{"compound": "NiSbO2", "space_group": "C2221", "system": "spins ferromagnetic", "method": "DFT (r2SCAN)", "net magnetic moment μ [μ_B/atom]": 0.26}
{"compound": "tetragonal Y₂Ag₅Si₂", "space_group": "P4/mmm, #123", "method": "rev-vdW-DF2", "N(E) within ~0.2 eV of E_F [states/eV per atom]": 0.522}
{"compound": "orthorhombic V₁₅Ta", "space_group": "Cmmm, #65", "method": "PET-OMat-S (machine-learned potential)", "remark": "without LO-TO splitting", "top zone-centre optical mode [1/cm]": 262}
{"compound": "tetragonal Cu₃VS₄", "space_group": "I-42m, #121", "method": "DFT (PBEsol)", "atomic volume [Å3/atom]": 17.4, "lab value": "Cu3VS4 (P-43m): volume 19.59 Å³/atom (diffraction)"}
{"compound": "rhombohedral GdCuSTe", "space_group": "R-3m, #166", "system": "-0.5% axial strain in the [0001] direction", "method": "DFT (PBEsol)", "orientationally averaged effective hole mass (harmonic average) [m_e]": 0.581, "largest local magnetic moment (spin contribution) [Bohr magnetons]": 6.749, "E_strained − E_unstrained [meV atom⁻¹]": 0.158, "axial stress under uniaxial loading (tensile positive) [GPa]": -0.352}
{"compound": "antifluorite K₂ReCl₆", "space_group": "Fm-3m, #225", "method": "WC", "remark": "not the ground state", "calculated band gap E_g [eV]": 0.77}
{"compound": "rhombohedral Ge₅Si₂C₇", "space_group": "R3m, #160", "method": "TM", "N(E) within ~0.4 eV of E_F [states/eV per atom]": 0.181}
{"compound": "rhombohedral Mg₂LuAu₂Ga₂", "space_group": "R-3m, #166", "method": "DFT (PBEsol)", "calculated band gap E_g [eV]": 0.00}
{"compound": "tetragonal Hf₄Ru₃Zn", "space_group": "P4/mmm, #123", "system": "cell parameters taken from Hf₄Fe₃Zn", "method": "DFT (r2SCAN)", "elastic stiffness c33 [GPa]": 349.5, "elastic stiffness c44 [GPa]": 110.8, "Hill-averaged Poisson ratio": 0.298, "longitudinal wave speed c_L in a polycrystal [km/s]": 5.274, "S-wave velocity of the polycrystalline material [km/s]": 2.830, "Debye temperature from elastic wave velocities [K]": 374.7}
{"compound": "tetragonal La", "space_group": "I4/mmm, #139", "method": "DFT (PBEsol)", "mass density [g/cm³]": 6.793, "average nearest-neighbor distance ⟨d_NN⟩ [Å]": 3.557, "cell length a [Å]": 4.327, "lattice parameter c [Å]": 3.628, "La-site bond length averaged over the 8 nearest neighbours [Å]": 3.557, "lab value": "La (α, P63/mmc): density 6.17 g/cm³ (300 K)"}
{"compound": "monoclinic Au₄BSi", "space_group": "C2/m, #12", "system": "cell parameters taken from Pt₄BSi", "method": "DFT (r2SCAN)", "average nearest-neighbor distance ⟨d_NN⟩ [Å]": 2.250, "Au-site bond length averaged over the 10 nearest neighbours [Å]": 2.631}
{"compound": "Co2WSi2", "space_group": "I4/mmm", "method": "PET-OMat-S (machine-learned potential)", "bulk modulus B [GPa]": 219}
{"compound": "La2MnCuSi4", "space_group": "Amm2", "method": "DFT (PBEsol)", "atomic volume [Å3/atom]": 18.3}
{"compound": "cubic KBaP", "space_group": "F-43m, #216", "method": "DFT (r2SCAN)", "remark": "doubtful: two programs disagree under PBEsol", "refractive index n (λ = 193 nm)": 1.482}
{"compound": "rhombohedral MgNb₂C", "space_group": "R3m, #160", "method": "DFT (r2SCAN)", "elastic stiffness c13 [GPa]": 61.21, "elastic stiffness c33 [GPa]": 209.1, "elastic stiffness c44 [GPa]": 70.61, "Hill-averaged Poisson ratio": 0.266, "longitudinal wave speed c_L in a polycrystal [km/s]": 6.287, "S-wave velocity of the polycrystalline material [km/s]": 3.552}
{"compound": "trigonal Ca₂PdAu₃In₂", "space_group": "P3m1, #156", "system": "(0001)-plane biaxial strain: +2%, cell clamped out of plane", "method": "vdW-DF", "N(E) within ~0.2 eV of E_F [states/eV per atom]": 0.471}